First-principles data

Compound, Space group, System, Functional, Remark, Result, measured
Mn4Zn3GaSi4, Amm2, on the lattice of Mn4Zn3GaGe4, r²SCAN, -, average distance from each atom to its closest neighbor 2.507 angstrom; average distance from the Si site to its 9 nearest neighbors 2.612 angstrom, -
Ti3SrBa2O9, "P3m1, No. 156", -, OFR2, -, me* 0.83 m_0, -
silica, "C2, No. 5", biaxially strained by -0.8% in the (010) plane, non-SCC DFTB (tight binding), without LO-TO splitting, highest-frequency Γ mode without LO–TO splitting 1185 cm^-1, "unstrained SiO2 (rutile (stishovite), P42/mnm): highest zone-centre phonon 967 cm⁻¹ (Raman scattering)"
Mo3Pd, Pm-3n, on the lattice of Nb3Pd, rSCAN, -, density of states within about 0.2 eV of the Fermi energy 1.171 states/eV per atom, -
vanadium ditelluride, "P-3m1, No. 164", -, PBEsol+DMFT, -, maximum dynamically screened moment of a d shell in the paramagnetic state 1.224 Bohr magnetons; maximum short-time (τ = 0) d-shell moment 2.204 Bohr magnetons; quasiparticle mass renormalisation 2.234, -
VCrW, I4mm, -, PBEsol, -, lowest zone-centre optic mode frequency (negative when imaginary) 214.5 cm^-1, -
InTi5, "P-62m, No. 189", biaxially strained by -1% in the (0001) plane, PBEsol, -, calculated bandgap 0.00 eV, -
Zn2Cd3SSe4, "R3m, No. 160", -, PBEsol, -, volume per atom 25.1 A^3/atom, -
BiAgF4, "I4_1/amd, No. 141", biaxially strained by +2.4% in the (001) plane, CAM-B3LYP, -, lowest zone-centre optic mode frequency (negative when imaginary) -55.76 cm^-1, -
Ba3S2Se, "P-3m1, No. 164", with the lattice vectors of Pb3S2Se, LDA, -, calculated lowest direct band-gap energy E_dir 1.131 eV, -
TiSiC2, R3m, -0.5% uniaxial strain along [0001], WC, -, ΔE vs. the undeformed cell 0.303 meV/atom; uniaxial tensile stress (negative in compression) -1.648 GPa, -
Mg4Sr4Si3Ge, "Pm, No. 6", -, PET-OMAD-S (machine-learned potential), -, B0 42 GPa, -
CuAgCaSi2, "I-4m2, No. 119", under 3 GPa pressure, AM05, -, density of states within about 0.2 eV of the Fermi energy 0.273 states/eV per atom, -
InZn3, "I4/mmm, No. 139", with the lattice vectors of Pd3In, r²SCAN, -, lowest zone-centre optic mode frequency (negative when imaginary) 50.58 cm^-1, -
TiSTe, "P-3m1, No. 164", biaxially strained by -1.5% in the (0001) plane, r2SCAN+rVV10, -, density of states within about 0.2 eV of the Fermi energy 0.419 states/eV per atom; ΔE vs. the undeformed cell 4.108 meV/atom; mean in-plane stress (negative in compression) -2.043 GPa, -
Bi2Cs2O5, "P1, No. 1", "-2.25% strain along the [100] axis, no transverse cell relaxation", evGW0@r2SCAN, -, calculated lowest direct band-gap energy E_dir 3.858 eV, -
V5Al, Cmmm, at 20 GPa, HISS, -, calculated bandgap 0.00 eV, -
ordered Be2Zr0.5Ti0.5, "Immm, No. 71", biaxially strained by -1% in the (001) plane, SOGGA, -, volume per atom 12.0 A^3/atom, -
Zn5HgMg2Se8, "P3m1, No. 156", +3% axial strain in the [11-20] direction, DD-RSH-CAM, -, calculated bandgap 1.95 eV, -
AgSrSCl, "P4/nmm, No. 129", -, r²SCAN, without LO-TO splitting, highest-frequency Γ mode without LO–TO splitting 272 cm^-1, -
orthorhombic BaSi2, Pnma, +1.5% uniaxial strain along [001], HSE06, -, calculated bandgap 1.37 eV, unstrained BaSi2 (Pnma): band gap 1.3 eV
Zr2Pt2GeC, R3m, -, PBEsol, -, lowest zone-centre optic mode frequency (negative when imaginary) 42.02 cm^-1, -
lead dioxide, "I4_1/amd, No. 141", -, r²SCAN, -, volume per atom 16.0 A^3/atom, PbO2 (P42/mnm): volume 13.88 Å³/atom (diffraction)
Cs5H4F, "C2/m, No. 12", -, HSE06, -, density 3.619 g cm⁻³; average distance from each atom to its closest neighbor 3.122 angstrom; cell parameter a 14.83 angstrom; length of lattice vector b 4.464 angstrom; cell parameter along the c axis 10.96 angstrom; cell angle beta (conventional cell) 119.5 °, -
ZrSnNa2SeS3, "Pm, No. 6", -, r²SCAN, -, volume per atom 22.8 A^3/atom, -
CuSn, "R-3m, No. 166", -, HSE06, doubtful: it includes the strain energy of another functional's geometry, E − E(P63/mmc) 145.1 meV/atom, -
cubic sodium tantalate, "Pm-3m, No. 221", -, PBEsol0, -, calculated lowest direct band-gap energy E_dir 5.137 eV, "NaTaO3 (perovskite, Pnma): band gap 4.0 eV (powder, solid-state synthesis at 850 °C)"
TaK3SeTe3, "R3m, No. 160", -, PBEsol, -, me* 0.95 m_0, -
Sr3AsCl3, "Pm-3m, No. 221", -, r²SCAN, -, me* 0.44 m_0, -
Ca2Rh3, Immm, -, HSE06, doubtful: it includes the strain energy of another functional's geometry, formation energy per atom -0.42 eV atom⁻¹, -
NiAuY, "Imma, No. 74", -, r2SCAN+rVV10, -, formation energy per atom -0.51 eV atom⁻¹, -
Ga3AlRh4Y2, "Amm2, No. 38", -, r2SCAN+rVV10, -, formation energy per atom -0.90 eV atom⁻¹, -